First-principles data

formula; symmetry; case; experiment; method; remark; result
Ac; -; (110) slab, thickness ≈ 10 Å, La substituted for the outermost Ac; -; DFT (PBEsol); -; "mean distance to the closest neighbouring atom 3.639 angstrom; thickness between the outermost atoms 7.129 angstrom; distance from a substituent to the closest unsubstituted atom of the slab 3.565 angstrom"
Ge2Sn3; C2/m; neutral Ge-on-Sn antisite (next to 3 Ge and 1 Sn), 30-atom cell, Sn-rich; -; SevenNet-l3i5 (machine-learned potential); -; formation energy E_f 0.08 eV
SnCuO2; P4mm; isolated sheet, N = 2 layers; -; PBE+D3(BJ); doubtful: the k-mesh, or the interpolation on it, may be too coarse; vacuum work function 5.16 eV
Ta2O5; Cmmm; (010) surface, 19.7 Å film; -; HSE06@PBE; -; ionization energy 6.84 eV
CoCuBaAs2(100) surface; I-4m2; 4.1 Å thick film; -; DFT (PBE); -; "density of states within about 0.2 eV of the Fermi energy 0.673 states/eV per atom; degree of spin polarisation around EF -16.87 %"
Mo3SSe5; Cm; isolated sheet, 1L; -; PBE+D3(BJ); -; energy of cleavage 0.55 J/m2
BiKO3; R-3c; -; BiKO3 (phase not stated): band gap = 2.04 eV; PBEsol+D3; -; calculated band gap Eg 0.17 eV
ordered Si0.375Ge0.625; P-43m; -; -; DFT (r2SCAN); -; "Voigt–Reuss–Hill shear modulus 60.69 GPa; E_VRH 145.8 GPa; alloy formation energy referenced to the Fd-3m phases of silicon and germanium 18.35 meV/atom; Poisson's ratio from the Hill-averaged bulk and shear moduli 0.201; Vickers hardness HV from an empirical formula 9.164 GPa; longitudinal sound velocity vl (polycrystalline) 6.174 km/s"
α-CsCl; Pm-3m; -; volume = 34.84 Å³/atom (diffraction); revPBE+D3; -; volume 38.7 A^3/atom
Al6As5P(010) surface; Cm; 12.1 Å thick film; -; HSE06@PBE; -; calculated band gap Eg 1.72 eV
SnC; P63mc; -; -; HSE03; -; "calculated widest gap in the density of states around EF 1.587 eV; calculated HOMO-LUMO energy gap ΔEHL 1.587 eV"
ordered Si0.5Ge0.5; P-3m1; bismuth on the germanium site (Bi_Ge) (next to 4 Si), 1/16 substitution; -; DFT (r2SCAN); doubtful: it includes the strain energy of another functional's geometry; energy of substitution 1.85 eV